When Mg₆S₃SeTe₂ [Pmm2] is calculated with PBEsol, the crystal density is 3.026 g cm⁻³, the mean NN distance is 2.538 angstrom, the cell parameter a is 4.246 angstrom, the lattice parameter b is 4.248 angstrom, the length of lattice vector c is 17.53 angstrom and the average of the 4 shortest interatomic distances from the Mg site is 2.583 angstrom.
We ran PBE on Ag2TaNbO6 [R3] and found that its crystal density is 6.930 g cm⁻³, its mean NN distance is 2.028 angstrom, its cell parameter a is 5.393 angstrom, its length of lattice vector c is 16.71 angstrom and its average of the 6 shortest interatomic distances from the Ag site is 2.549 angstrom.
When HgCoO₂ [R3m] is calculated with PBEsol (remark: not the ground state), the crystal density is 8.916 g cm⁻³, the mean NN distance is 1.916 angstrom, the cell parameter a is 2.992 angstrom, the length of lattice vector c is 21.01 angstrom and the average of the 4 shortest interatomic distances from the Co site is 1.799 angstrom.
We ran PBE on YIn3O6 [R3] and found that its crystal density is 6.442 g cm⁻³, its mean NN distance is 2.166 angstrom, its cell parameter a is 5.628 angstrom, its length of lattice vector c is 14.93 angstrom and its average of the 6 shortest interatomic distances from the In site is 2.228 angstrom.
When TaPb2CGe2 [P3m1] is calculated with PBE, the crystal density is 9.135 g cm⁻³, the mean NN distance is 2.508 angstrom, the cell parameter a is 3.363 angstrom, the length of lattice vector c is 13.97 angstrom and the average Ta-site bond length (first coordination sphere) is 1.935 angstrom.
When YIrC₂ [Amm2] is calculated with PBE, the crystal density is 9.245 g cm⁻³, the mean NN distance is 1.878 angstrom, the cell parameter a is 3.603 angstrom, the lattice parameter b is 4.636 angstrom, the length of lattice vector c is 6.563 angstrom and the average of the 4 shortest interatomic distances from the Ir site is 2.099 angstrom.
We ran PBE on PdAuGe₂ [Pmn2₁] and found that its crystal density is 10.29 g cm⁻³, its mean NN distance is 2.586 angstrom, its cell parameter a is 3.886 angstrom, its lattice parameter b is 5.794 angstrom, its length of lattice vector c is 6.432 angstrom and its average of the 10 shortest interatomic distances from the Pd site is 2.832 angstrom.
We ran PBEsol on BaI2 [Pnma] and found that its crystal density is 5.368 g cm⁻³, its mean NN distance is 3.467 angstrom, its cell parameter a is 8.763 angstrom, its lattice parameter b is 5.226 angstrom, its length of lattice vector c is 10.57 angstrom and its average I-site bond length (first coordination sphere) is 3.812 angstrom. In the lab, BaI2 (Pnma) shows a density of 5.15 g/cm³ (printed as specific gravity) and a = 8.922, b = 5.304, c = 10.695 Å (quoted from Brackett et al., on the paper's own axes).
When Sn5S4Se [Immm] is calculated with PBE, the crystal density is 5.207 g cm⁻³, the mean NN distance is 2.922 angstrom, the cell parameter a is 4.162 angstrom, the lattice parameter b is 5.897 angstrom, the length of lattice vector c is 20.81 angstrom and the average of the 6 shortest interatomic distances from the Sn site is 2.945 angstrom.
We ran r2SCAN on NbAs [I4₁md] and found that its crystal density is 7.933 g cm⁻³, its mean NN distance is 2.623 angstrom, its cell parameter a is 3.457 angstrom, its length of lattice vector c is 11.76 angstrom and its average of the 6 shortest interatomic distances from the Nb site is 2.627 angstrom. In the lab, NbAs (I41md) shows a density of 7.93 g/cm³ (tetragonal) and a = 3.449, c = 11.665 Å.
When Nb₄As₃P [P1] (P1 order with 38% unlike pairs) is calculated with r2SCAN, the crystal density is 7.582 g cm⁻³, the mean NN distance is 2.576 angstrom, the cell parameter a is 6.323 angstrom, the lattice parameter b is 6.859 angstrom and the length of lattice vector c is 7.668 angstrom.
We ran PBEsol on Cs4F2ICl [P4/mbm] and found that its crystal density is 4.283 g cm⁻³, its mean NN distance is 3.044 angstrom, its cell parameter a is 8.369 angstrom and its length of lattice vector c is 8.104 angstrom.
We ran PBEsol on LiPdIn₂ [Fm3̄m] and found that its crystal density is 8.274 g cm⁻³, its mean NN distance is 2.817 angstrom, its cell parameter a is 6.506 angstrom and its average of the 8 shortest interatomic distances from the In site is 2.817 angstrom.
When KLaHf₂O₆ [P4/mmm] is calculated with LDA, the crystal density is 7.894 g cm⁻³, the mean NN distance is 2.181 angstrom, the cell parameter a is 4.030 angstrom, the length of lattice vector c is 8.171 angstrom and the average of the 6 shortest interatomic distances from the Hf site is 2.038 angstrom.
When Bi₄O₃S₃ [C2] is calculated with PBE+D3(BJ), the crystal density is 7.845 g cm⁻³, the mean NN distance is 2.373 angstrom, the cell parameter a is 11.82 angstrom, the lattice parameter b is 3.774 angstrom, the length of lattice vector c is 10.96 angstrom and the cell angle beta (conventional cell) is 122.0 degrees.
When HfPtTe₄ [P2/m] is calculated with PBE+D3(BJ), the crystal density is 9.126 g cm⁻³, the mean NN distance is 2.769 angstrom, the cell parameter a is 6.045 angstrom, the lattice parameter b is 3.988 angstrom, the length of lattice vector c is 6.673 angstrom and the cell angle beta (conventional cell) is 91.02 degrees.
We ran PBEsol on PbH₂ [Pnma] and found that its crystal density is 7.383 g cm⁻³, its mean NN distance is 1.985 angstrom, its cell parameter a is 5.224 angstrom, its lattice parameter b is 4.138 angstrom, its length of lattice vector c is 8.708 angstrom and its average of the 9 shortest interatomic distances from the Pb site is 2.730 angstrom.
We ran r2SCAN on In₄NPAs₂ [R3m] and found that its crystal density is 5.570 g cm⁻³, its mean NN distance is 2.443 angstrom, its cell parameter a is 4.090 angstrom, its length of lattice vector c is 40.39 angstrom and its average In-site bond length (first coordination sphere) is 2.513 angstrom.
We ran PBEsol on Hg₂SSe [R3m] and found that its crystal density is 7.807 g cm⁻³, its cell parameter a is 4.252 angstrom and its average of the 4 shortest interatomic distances from the Hg site is 2.607 angstrom.
When WSiC₂ [P3m1] is calculated with PBEsol, the crystal density is 8.597 g cm⁻³, the mean NN distance is 1.921 angstrom, the cell parameter a is 3.080 angstrom, the length of lattice vector c is 11.09 angstrom and the average of the 4 shortest interatomic distances from the W site is 2.041 angstrom.
We ran LDA on AlW₃ [Fm3̄m] and found that its crystal density is 16.00 g cm⁻³, its mean NN distance is 2.692 angstrom, its cell parameter a is 6.216 angstrom and its average of the 8 shortest interatomic distances from the Al site is 2.692 angstrom.
When CoGe [Pm-3m] is calculated with PBEsol, the crystal density is 9.111 g cm⁻³, the mean NN distance is 2.497 angstrom, the cell parameter a is 2.884 angstrom and the average of the 8 shortest interatomic distances from the Ge site is 2.497 angstrom. As measured, CoGe (Ni3Sn4 type, C2/m) has a density of 8.24 g/cm³ (pycnometric).
We ran r2SCAN+D3(BJ) on Ga₂TeSe [P6₃mc] and found that its crystal density is 5.235 g cm⁻³, its mean NN distance is 2.495 angstrom, its cell parameter a is 3.918 angstrom, its length of lattice vector c is 16.51 angstrom and its average of the 4 shortest interatomic distances from the Ga site is 2.530 angstrom.
When Li2LaCd [Fm-3m] is calculated with PBE, the crystal density is 4.706 g cm⁻³, the mean NN distance is 3.121 angstrom, the cell parameter a is 7.207 angstrom and the average of the 8 shortest interatomic distances from the Cd site is 3.121 angstrom.
When PbGeSi₄N₈ [I4̄] is calculated with PBE, the crystal density is 5.309 g cm⁻³, the mean NN distance is 1.784 angstrom, the cell parameter a is 6.750 angstrom, the length of lattice vector c is 6.923 angstrom and the average of the 4 shortest interatomic distances from the Pb site is 2.088 angstrom.
When LiLaI₄ [Pmc2₁] is calculated with LDA, the crystal density is 5.059 g cm⁻³, the mean NN distance is 2.935 angstrom, the cell parameter a is 4.526 angstrom, the lattice parameter b is 7.718 angstrom, the length of lattice vector c is 12.28 angstrom and the average of the 7 shortest interatomic distances from the Li site is 3.122 angstrom.
We ran PBEsol on InAlO₃ [Pm3̄m] and found that its crystal density is 6.335 g cm⁻³, its mean NN distance is 1.991 angstrom, its cell parameter a is 3.678 angstrom and its average of the 12 shortest interatomic distances from the In site is 2.601 angstrom.
We ran PBEsol on AuAg₂Sb₂ [Aea2] and found that its crystal density is 9.903 g cm⁻³, its mean NN distance is 2.758 angstrom, its cell parameter a is 7.099 angstrom, its lattice parameter b is 7.037 angstrom, its length of lattice vector c is 8.811 angstrom and its average of the 9 shortest interatomic distances from the Sb site is 3.038 angstrom.
We ran PBEsol on SrFI [P63/mmc] and found that its crystal density is 5.109 g cm⁻³, its mean NN distance is 2.774 angstrom, its cell parameter a is 4.203 angstrom, its length of lattice vector c is 9.923 angstrom and its average of the 12 shortest interatomic distances from the I site is 3.470 angstrom.
We ran PBE on ScTa [P4/mmm] and found that its crystal density is 9.287 g cm⁻³, its mean NN distance is 2.898 angstrom, its cell parameter a is 2.898 angstrom, its length of lattice vector c is 4.808 angstrom and its average of the 12 shortest interatomic distances from the Sc site is 3.072 angstrom.
We ran PBE on wurtzite InAs [P6₃mc] and found that its crystal density is 5.317 g cm⁻³, its mean NN distance is 2.678 angstrom, its cell parameter a is 4.367 angstrom, its length of lattice vector c is 7.175 angstrom and its average of the 4 shortest interatomic distances from the As site is 2.680 angstrom. Experimentally, it has a = 4.274 Å (wurtzite). Experimentally, InAs (F-43m) has a density of 5.67 g/cm³.
When In₂YAlN₄ [P1] is calculated with r2SCAN, the crystal density is 5.668 g cm⁻³, the mean NN distance is 2.011 angstrom, the cell parameter a is 5.951 angstrom, the lattice parameter b is 5.968 angstrom and the length of lattice vector c is 6.985 angstrom.